DFT results

Compound & Symmetry & Case & Functional & Remark & Result & experiment \\
\hline
orthorhombic SrCaAsI & Pmm2 & -0.5% biaxial strain parallel to (001) & DFT-r2SCAN & - & a-axis lattice constant 4.861 Å; length of lattice vector b 4.954 Å; c-axis length 7.403 Å; ρ_calc 3.070 g/cm3; nearest-neighbor distance averaged over all atoms 2.943 Å; d_min(Ca–first shell) 2.789 Å & - \\
PdTa2S4Se2 & - & sheet & DFT-PBE & - & a-axis lattice constant 3.311 Å; length of lattice vector b 18.68 Å; nearest-neighbor distance averaged over all atoms 2.453 Å; thickness excluding van der Waals radii 3.651 Å; d_min(Ta–first shell) 2.488 Å; largest Ta–ligand distance in the first coordination shell 2.762 Å & - \\
monoclinic K2Ta4Cr2O13 & C2/m & - & PBE+U & - & a-axis lattice constant 16.61 Å; length of lattice vector b 3.949 Å; c-axis length 9.723 Å; β angle of the conventional unit cell 102.5 degrees & - \\
SnSi3Ge4 & P3m1 & - & DFT-PBE & - & a-axis lattice constant 4.053 Å; c-axis length 13.38 Å; ρ_calc 4.304 g/cm3; nearest-neighbor distance averaged over all atoms 2.454 Å & - \\
orthorhombic yttrium chromite & - & -1.5% biaxial strain parallel to (001) & DFT-PBE & not the ground state & a-axis lattice constant 5.498 Å; length of lattice vector b 7.477 Å; c-axis length 5.341 Å; ρ_calc 5.714 g/cm3; nearest-neighbor distance averaged over all atoms 2.037 Å; d_min(Y–first shell) 2.234 Å & YCrO3 (orthorhombic distorted perovskite, Pnma): a = 5.522, b = 7.547, c = 5.252 Å (300 K, Pnma setting, powder X-ray diffraction, on the paper's own axes); unstrained YCrO3 (perovskite, Pnma): density 5.746 g/cm³ (from unit-cell volume) \\
trigonal Ge2As2Te5 & P-3m1 & -1.6% biaxial strain parallel to (0001) & rev-vdW-DF2 & - & a-axis lattice constant 4.083 Å; c-axis length 16.98 Å; ρ_calc 6.323 g/cm3; nearest-neighbor distance averaged over all atoms 2.896 Å; d_min(As–first shell) 2.838 Å; largest As–ligand distance in the first coordination shell 3.014 Å & unstrained Ge2As2Te5 (trigonal, P-3m1): a = 4.084, c = 17.01 Å, density 6.3 g/cm³ (X-ray density) \\
ScInAl2N4 & Pm & +1.2% uniaxial strain along [010] & DFT-PBE & - & a-axis lattice constant 5.181 Å; length of lattice vector b 3.354 Å; c-axis length 5.894 Å; ρ_calc 4.374 g/cm3; nearest-neighbor distance averaged over all atoms 1.958 Å; d_min(N–first shell) 1.890 Å & - \\
orthorhombic MoRuN2 & Cmc21 & - & DFT-PBE & - & a-axis lattice constant 5.687 Å; length of lattice vector b 9.756 Å; c-axis length 5.808 Å; ρ_calc 9.277 g/cm3; nearest-neighbor distance averaged over all atoms 2.060 Å & - \\
tetragonal ordered Sc0.75In0.25N & P4/mmm & - & DFT-PBE & - & a-axis lattice constant 3.220 Å; c-axis length 9.176 Å; ρ_calc 5.334 g/cm3; nearest-neighbor distance averaged over all atoms 2.242 Å & - \\
Sc5AlN6 & C2/m & +2% biaxial strain in the (001) plane & DFT-PBE & - & a-axis lattice constant 14.01 Å; length of lattice vector b 3.211 Å; c-axis length 6.242 Å; ρ_calc 4.083 g/cm3; nearest-neighbor distance averaged over all atoms 2.220 Å; d_min(Al–first shell) 2.184 Å & - \\
tetragonal Ba2TiNbO6 & P4/mmm & +1% biaxial strain parallel to (001) & DFT-PBE & - & a-axis lattice constant 4.117 Å; c-axis length 8.094 Å; ρ_calc 6.191 g/cm3; nearest-neighbor distance averaged over all atoms 2.198 Å; d_min(Nb–first shell) 2.023 Å; largest Nb–ligand distance in the first coordination shell 2.058 Å & - \\
tetragonal NiHgSi4 & P4/mmm & at a pressure of 6 GPa & DFT-PBE & - & a-axis lattice constant 3.612 Å; c-axis length 7.445 Å; ρ_calc 6.352 g/cm3; nearest-neighbor distance averaged over all atoms 2.429 Å; average distance from the Hg site to its 8 nearest neighbors 2.873 Å & - \\
hexagonal MnCoGe & P63/mmc & +1% biaxial strain parallel to (0001) & DFT-PBEsol & - & a-axis lattice constant 4.063 Å; c-axis length 4.998 Å; ρ_calc 8.668 g/cm3; nearest-neighbor distance averaged over all atoms 2.397 Å; d_min(Co–first shell) 2.346 Å; largest Co–ligand distance in the first coordination shell 2.658 Å & unstrained MnCoGe (P63/mmc): a = 4.067, c = 5.284 Å (neutron diffraction) \\
tetragonal Nd2ZnVO6 & P4/mmm & - & DFT-PBEsol & - & a-axis lattice constant 3.819 Å; c-axis length 7.803 Å; ρ_calc 7.306 g/cm3; nearest-neighbor distance averaged over all atoms 2.027 Å & - \\
hexagonal TaNbCo3Cu3 & P-6m2 & -1.2% biaxial strain parallel to (11-20) & DFT-r2SCAN & - & a-axis lattice constant 5.178 Å; c-axis length 4.151 Å; ρ_calc 10.91 g/cm3; nearest-neighbor distance averaged over all atoms 2.507 Å; d_min(Co–first shell) 2.508 Å; largest Co–ligand distance in the first coordination shell 2.728 Å & - \\
Sr2MgWO6 & I4/m & - & DFT-PBEsol & - & a-axis lattice constant 5.556 Å; c-axis length 7.970 Å; ρ_calc 6.472 g/cm3; nearest-neighbor distance averaged over all atoms 2.070 Å & a = 5.585, c = 7.946 Å (powder X-ray diffraction) \\
NbO2 & I41/amd & - & DFT-r2SCAN & - & a-axis lattice constant 4.014 Å; c-axis length 8.800 Å; ρ_calc 5.851 g/cm3; nearest-neighbor distance averaged over all atoms 2.008 Å & NbO2 (I41/a): density 5.9 g/cm³ (X-ray) \\
InGa3Se2S2 & P3m1 & -0.75% biaxial strain in the (0001) plane & PBE+D3(BJ) & - & a-axis lattice constant 3.727 Å; c-axis length 15.97 Å; ρ_calc 4.720 g/cm3; nearest-neighbor distance averaged over all atoms 2.455 Å; d_min(Ga–first shell) 2.388 Å; largest Ga–ligand distance in the first coordination shell 2.615 Å & - \\
CaCr2F10 & C2 & - & PBE+U & - & a-axis lattice constant 9.044 Å; length of lattice vector b 6.550 Å; c-axis length 7.572 Å; β angle of the conventional unit cell 115.3 degrees & - \\
orthorhombic ordered InP0.25As0.75 & Amm2 & - & DFT-PBEsol & - & a-axis lattice constant 4.271 Å; length of lattice vector b 8.546 Å; c-axis length 12.07 Å; ρ_calc 5.392 g/cm3; nearest-neighbor distance averaged over all atoms 2.595 Å & - \\
orthorhombic GaAl2B2As5 & Imm2 & - & DFT-r2SCAN & - & a-axis lattice constant 3.724 Å; length of lattice vector b 3.732 Å; c-axis length 27.24 Å; ρ_calc 4.561 g/cm3; nearest-neighbor distance averaged over all atoms 2.288 Å; d_min(As–first shell) 2.180 Å & - \\
rhombohedral ordered GaAs0.8Sb0.2 & R3m & - & DFT-PBE & - & a-axis lattice constant 4.134 Å; c-axis length 50.65 Å; ρ_calc 5.118 g/cm3; nearest-neighbor distance averaged over all atoms 2.504 Å; d_min(As–first shell) 2.479 Å; largest As–ligand distance in the first coordination shell 2.519 Å & - \\
tetragonal perovskite lead titanate & - & - & DFT-PBEsol & - & a-axis lattice constant 3.875 Å; c-axis length 4.207 Å; ρ_calc 7.967 g/cm3; nearest-neighbor distance averaged over all atoms 1.996 Å; d_min(O–first shell) 1.773 Å; largest O–ligand distance in the first coordination shell 1.970 Å & a = 3.905 Å (tetragonal perovskite, 293 K), density 7.9 g/cm³ (single crystal) \\
VNbO4 & P-421m & no spin & DFT-PBEsol & - & a-axis lattice constant 4.702 Å; c-axis length 5.760 Å; ρ_calc 5.419 g/cm3; nearest-neighbor distance averaged over all atoms 1.950 Å & - \\